HSEsol predicts that HfGeO4 in Cmmm has a calculated smallest direct gap of 3.278 eV. SCAN predicts that rhombohedral double perovskite Ba2BiSbO6 (ε_biax = +1.6% in the (10-10) plane) has a calculated smallest direct gap of 3.000 eV. HSE06 predicts that Y5InN6 in P2/m has a calculated smallest direct gap of 1.638 eV. LDA gives ordered Ga0.5Al0.5Sb in P3m1 (remark: doubtful: the gap is so narrow that the bands may be crossed or inverted) a calculated smallest direct gap of 0.070 eV. HSE06@PBE predicts that ZrO2 in P42/nmc (-3% uniaxial strain along [001]) has a calculated smallest direct gap of 5.825 eV. Measurements on ZrO2 (tetragonal, P42/nmc) find a smallest direct gap of 5.87 eV (film, nanostructure, 5 nm layers in Al2O3 nanolaminate, Al2O3 absorption subtracted, optical transmission and reflection). PBE+D3 predicts that Bi2SSeTe in R3m has a calculated smallest direct gap of 0.233 eV. HSE06@PBE predicts that GeSi2O6 in C2 (ε_biax = -0.8% in the (100) plane) has a calculated smallest direct gap of 6.867 eV. PBE gives Zn3SSe2 in I-4m2 (-3% uniaxial strain parallel to [001]) a calculated smallest direct gap of 1.545 eV. PBE+D3 gives an isolated sheet of Ge2CO2 (-3% in-plane biaxial strain) a calculated smallest direct gap of 1.856 eV. HSE06@PBE predicts that InAlP2 in P-4m2 (-1% biaxial strain in the (001) plane) has a calculated smallest direct gap of 2.191 eV. In the lab, Al0.5In0.5P (alloy, F-43m) shows a smallest direct gap of 2.69 eV (film, 5 K). HSE06@PBE predicts that ordered Ge0.2Si0.8C in I-4 (at the lattice parameters of SnSi4C5) has a calculated smallest direct gap of 3.001 eV. PBE predicts that hafnium silicate in Ima2 (+0.5% uniaxial strain parallel to [100]) has a calculated smallest direct gap of 4.517 eV.